r²SCAN+rVV10 run on monoclinic KSc2InSe4 [P2/m] finished: volume = 25.4 Å³ per atom
DFT (r2SCAN) run on Au2MnIn [Fm-3m] finished: computed band gap = 0.00 eV
DFT-PBE run on orthorhombic ScTiFe2Co2 [Imm2] finished: net magnetic moment = 0.76 μB per atom
DFT-PBE run on monoclinic RbLuBr4 [P2/c] finished: net magnetic moment = 0.00 μB per atom
DFT (r2SCAN) run on monoclinic CrP2O7 [P2_1] finished: largest atomic moment = 1.71 μB, magnetisation = 0.19 T, lead of parallel spins over the best other order = 5 meV per magnetic atom
r²SCAN+rVV10 run on PbBi4Te7 [P-3m1] finished: volume = 34.8 Å³ per atom
hybrid DFT (HSE06) run on tetragonal YOBr [P4/nmm] finished: computed least direct gap = 5.64 eV
DFT (r2SCAN) run on rhombohedral FeMoO3(AsO4) [R3] finished: net magnetic moment = 0.00 μB per atom
HSEsol run on AgBeSi3P5 [P1] finished: volume = 17.8 Å³ per atom
hybrid DFT (HSE06) run on orthorhombic HfSe2S3 [Cmcm] finished: computed band gap = 0.18 eV
DFT-PBE run on orthorhombic SrCa3Cu [Cmcm] finished: net magnetic moment = 0.00 μB per atom
DFT (r2SCAN) run on cubic GdRh3C [Pm-3m] finished: volume = 14.5 Å³ per atom
DFT (r2SCAN) run on LiScTiO4 [P4322] finished: net magnetic moment = 0.00 μB per atom
r²SCAN+rVV10 run on orthorhombic Cs4CoS2I2 [Immm] finished: formation energy = -1.34 eV per atom
r²SCAN+rVV10 run on orthorhombic CsFePdF6 [Imma] finished: volume = 16.4 Å³ per atom
PBEsol with the coupling to phonons run on orthorhombic ReRu [Pmma] finished: Sommerfeld coefficient γ = 5.46 mJ/(mol K²)
r²SCAN+rVV10 run on Cs2NaCo(CN)6 [Fm-3m] finished: bulk modulus = 28 GPa
r²SCAN+U run on MnFeF6 [P-421m] finished: net magnetic moment = 0.00 μB per atom
r²SCAN+U run on triclinic BaFe4O7 [P1] finished: formation energy = -1.85 eV per atom
r²SCAN+rVV10 run on tetragonal VNi8Ga [P4/m] finished: volume = 10.8 Å³ per atom
DFT (r2SCAN) run on tetragonal CoBeAl [I4mm] finished: volume = 10.4 Å³ per atom
DFT (r2SCAN) run on RbCuI4 [P42/m] finished: density = 4.41 g/cm³, energy above competing phases = 85 meV/atom, cohesive energy = 2.22 eV/atom
DFT (r2SCAN) run on rhombohedral Ca3Sc5N7 [R3m] finished: shear modulus = 95 GPa, Young's modulus = 231 GPa
DFT (r2SCAN) run on monoclinic K3PtO2 [C2/m] (remark: the magnetic order is undecided) finished: largest atomic moment = 0.40 μB, magnetisation = 0.09 T, lead of parallel spins over the best other order = 0.0 meV per magnetic atom
DFT (r2SCAN) run on ThIn [P-62m] finished: density = 8.68 g/cm³, energy above competing phases = 279 meV/atom, cohesive energy = 4.31 eV/atom, states at Fermi level = 0.98 per eV per atom
DFT (r2SCAN) run on EuMg [Pm-3m] finished: density = 4.50 g/cm³, energy above competing phases = -11 meV/atom, cohesive energy = 2.05 eV/atom, states at Fermi level = 0.75 per eV per atom
hybrid DFT (HSE06) run on cubic Li2MgGe [Fm-3m] finished: computed band gap = 0.00 eV
r²SCAN+U+rVV10 run on orthorhombic NaMnSiO4 [Pnma] finished: net magnetic moment = 0.57 μB per atom
DFT (r2SCAN) run on monoclinic BaSeO3 [P2_1/m] finished: density = 5.02 g/cm³, energy above competing phases = -140 meV/atom, cohesive energy = 4.68 eV/atom
r²SCAN+rVV10 run on Sr2BeP2 [P21/c] finished: computed band gap = 1.36 eV
DFT-PBE run on tetragonal NiHf2O5 [I4/m] finished: formation energy = -2.64 eV per atom
DFT (r2SCAN) run on orthorhombic SiO2 [C222_1] finished: bulk modulus = 20 GPa [observed: SiO2 (rutile type, P42/mnm): bulk modulus = 306 GPa (single crystal, Brillouin scattering)]